PBEsol gives the (11-20) facet of Co2PdNi in R-3m (thickness t = 6.4 Å) a net magnetic moment μ of 1.13 μB/atom.

PBE+rVV10L predicts that WRuN in P4/nmm has an average DOS within approximately ±0.2 eV of the Fermi level of 0.722 states/eV per atom.

EAM (force field) predicts that the (001) facet of Fe in Fm-3m (thickness t = 8.5 Å) has a surface energy γ of 1.57 J/m2. Measurements on Fe (phase not stated) find a mean surface energy of 1.95 J/m² (crystal-vapour).

PBE predicts that a neutral Sr-site vacancy (V_Sr) (10-fold site) in Sr2Ca2Sb2O in Imm2 (35-atom cell, chemical potentials of the pure elements) (remark: doubtful: it includes the strain energy of another functional's geometry) has an E_form of 3.93 eV.

SevenNet-0 (machine-learned potential) predicts that the (11-20) facet of wurtzite Si0.5Ge0.5 in P63mc (d_slab = 7.9 Å, hydrogen termination) has a γ (relative to bulk and molecular H2) of 0.140 J/m2.

PBEsol gives the (10-10) surface of SiC in P63/mmc (12.4 Å film) an average nearest-neighbor distance of 2.001 angstrom, a film thickness measured between the outermost atomic centers of 11.32 angstrom and a minimum distance between any two atoms of 1.959 angstrom.

PBE+D3 predicts that the (11-20) facet of ordered Mg0.5Hg0.5Se in P3m1 (thickness t = 8.5 Å) has an electron affinity of 4.22 eV.

r2SCAN predicts that Cd replacing Na (Cd_Na) in NaYS2 in R-3m (1/7 substitution) has a calculated widest band gap in the vicinity of the Fermi level of 2.640 eV and a calculated highest occupied to lowest unoccupied eigenvalue gap of 0.000 eV. In the lab, NaYS2 (R-3m) shows a band gap of 4.01 eV (doped, band edge in photoluminescence excitation).